First-principles data

| Formula | Space group | Case | Method | Remark | Volume [Å³ per atom] | measured |
|---|---|---|---|---|---|---|
| tetragonal CaPd2SiP | I4mm | +0.5% uniaxial strain along [100] | DFT (PBEsol) | - | 17 | - |
| rhombohedral Mg2ScPd9 | R-3m | at 4 GPa | DFT (PBEsol) | - | 16 | - |
| C14H14N4S6 | P-1 | - | r2SCAN+D3(BJ) | - | 11 | - |
| monoclinic Ba2UP2O10 | C2/m | +1.5% biaxial strain in the (100) plane | PET-MAD-S 1.6 (machine-learned potential) | - | 16 | unstrained Ba2UP2O10 (C2/m): volume 15.35 Å³/atom (293 K, diffraction) |
| MnF3 | Pm-3m | - | DFT (PBEsol) | - | 14 | MnF3 (C2/c): volume 12.55 Å³/atom (diffraction) |
| tetragonal Pb2SnZr3O9 | P4/mmm | - | DFT (r2SCAN) | - | 14 | - |
| hexagonal Mg2PtAl | P63/mmc | - | HISS | - | 18 | - |
| rhombohedral Tl4MnSnF12 | R-3m | +1% biaxial strain in the (0001) plane | DFT (r2SCAN) | - | 18 | - |
| PtCo3Ni | R3m | - | hybrid DFT (HSE06) | doubtful: the cell isn't fully relaxed | 13 | - |
| tetragonal Ag5SbO4Se | P4/nmm | - | SevenNet-l3i5 (machine-learned potential) | - | 18 | - |
| Ru2Nb2C3 | C2/m | +2% biaxial strain in the (010) plane | DFT (r2SCAN) | - | 12 | - |
| C12H12S4 | C2/m | at 4.5 GPa | HSE06+D3 | - | 9 | - |
| tetragonal Ni2SSe | I-4m2 | - | PET-OMat-S (machine-learned potential) | - | 17 | - |
| CaCrO4 | Imma | - | PET-OMAD-S (machine-learned potential) | - | 14 | CaCrO4 (I41/amd): volume 13.89 Å³/atom (diffraction) |
| monoclinic ZrSnS2Se2 | Cm | -3% biaxial strain in the (010) plane | DFT (PBEsol) | - | 24 | - |
| open-framework Si (Si24) | Cmcm | - | N12 | - | 21 | Si (Fd-3m): volume 20.02 Å³/atom (diffraction) |
| monoclinic Pb2Si3O8 | C2/m | - | DFT (r2SCAN) | doubtful: it relaxed to a cell whose proportions differ from the given one's by over 8% | 13 | - |
| rhombohedral LaTlS2 | R-3m | - | MACE-MPA-0 (machine-learned potential) | - | 30 | - |
| orthorhombic Re3Pd5 | Cmmm | - | DFT (PBEsol) | - | 14 | - |
| ZrNbSi2Bi2 | P4mm | - | DFT (PBEsol) | - | 20 | - |
| Mg2ScO4 | I4/mmm | - | DFT (r2SCAN) | - | 12 | - |
| tetragonal Cs2BaSrTe2F2 | P4mm | at 3 GPa | DFT (PBEsol) | - | 29 | - |
| BaZnInGa2 | Imm2 | - | DFT (r2SCAN) | - | 24 | - |
| TaSn2 | P6422 | - | MACE-MPA-0 (machine-learned potential) | - | 21 | TaSn2 (Fddd): volume 22.04 Å³/atom (diffraction) |
| Zr2Ti2C3 | C2/m | - | DFT (PBEsol) | - | 13 | - |
| Mg4GeTeSe4 | I4/m | - | PET-OMat-S (machine-learned potential) | - | 22 | - |
| rhombohedral Cd7STe6 | R3m | - | PET-OMAD-S (machine-learned potential) | - | 33 | - |
| hexagonal LiO | P63/mmc | started as P63/mmc | MS2 | - | 8 | volume 8.37 Å³/atom (diffraction) |
| tetragonal In9SnBi2 | P4/mmm | -1% biaxial strain in the (001) plane | PET-MAD-S 1.6 (machine-learned potential) | - | 27 | - |
| orthorhombic Ce2FeGe4 | Amm2 | -2% uniaxial strain along [100] | DFT (PBEsol) | - | 19 | - |
| Ta2CrMn3 | R-3m | spins 120° order | DFT (LDA) | doubtful | 13 | - |
| CeRhIn | P-62m | +0.75% biaxial strain in the (0001) plane | DFT (r2SCAN) | - | 22 | - |